compound  symmetry  case  functional  remark  result  experiment
Rb4BaV5O15  C2/m  -  PBE+U  -  lattice constant a 16.48 Å; lattice constant b 5.973 Å; lattice constant c 7.111 Å; β of the conventional cell 100.4 °  -
GdVO4  I41/amd  +1% biaxial strain in the (001) plane  SevenNet-0 (machine-learned potential)  -  volume 14.4 Å³ per atom  unstrained GdVO4 (I41/amd): volume 13.86 Å³/atom (293 K, diffraction)
Au2Ag  P63/mmc  -  LDA  -  computed band gap 0.00 eV  -
orthorhombic PtSi  -  -  PET-MAD-S 1.6 (machine-learned potential)  -  volume 15.2 Å³ per atom  volume 14.79 Å³/atom (diffraction)
SrGeCrNbO₆  F-43m, no. 216  -  r²SCAN  -  net moment 0.30 μB per atom  -
CaHfO3  Pm-3m  on the lattice of CaTiO3  HSEsol  -  computed band gap 5.44 eV  -
NbYO₄  P2₁/c, no. 14  (001) biaxial strain, ε = +2.4%  PBE0@PBE  -  computed smallest direct gap 4.846 eV  unstrained NbYO4 (C2/c): optical gap 4.3 eV (luminescence excitation spectrum)
PtSnTe₄  -  free-standing 2D crystal  HSE03  doubtful: the gap is so narrow that the bands may be crossed or inverted  computed smallest direct gap 0.733 eV  -
Ni6GeSi  P4/mmm  -1.2% biaxial strain in the (001) plane  PBEsol  -  lattice constant a 3.452 Å; lattice constant c 7.077 Å; density 8.918 g/cm³; mean distance to the nearest neighbour 2.440 Å; shortest distance from Ge to its first shell of neighbours 2.441 Å; longest distance from Ge to its first shell of neighbours 2.503 Å  -
NiAlLa₂O₆  P4/mmm, no. 123  -  PBEsol  -  density 7.082 g/cm³; mean distance to the nearest neighbour 2.035 Å; lattice constant a 3.789 Å; lattice constant c 7.503 Å; mean distance from the Al site to its 6 nearest neighbours 1.891 Å  -
PtCo  Pmma, no. 51  -  PBEsol  -  volume 12.9 Å³ per atom  PtCo (P4/mmm): volume 13.34 Å³/atom (diffraction)
Al₂GaYN₄  Pm, no. 6  -  MACE-MPA-0 (machine-learned potential)  without LO-TO splitting  top optical phonon 702 cm⁻¹  -
cubic perovskite ZrBaO₃  -  (001) biaxial strain, ε = +3%  MACE-MPA-0 (machine-learned potential)  -  energy relative to the unstrained cell 24.99 meV/atom; mean in-plane stress, positive in tension 8.115 GPa  -
SnMgAs₂  R3m, no. 160  uniaxial [11-20] strain of +1.5%  PBEsol  -  lattice constant a 4.281 Å; lattice constant c 20.71 Å; density 4.389 g/cm³; mean distance to the nearest neighbour 2.585 Å; shortest distance from Mg to its first shell of neighbours 2.541 Å; longest distance from Mg to its first shell of neighbours 2.715 Å  -
Ti₃HfO₈  C222, no. 21  -  PBEsol  -  longest distance from Ti to its first shell of neighbours 2.049 Å  -
PtIr3GeSi3  Pm  +1.6% uniaxial strain along [010]  PBEsol  -  computed band gap 0.00 eV  -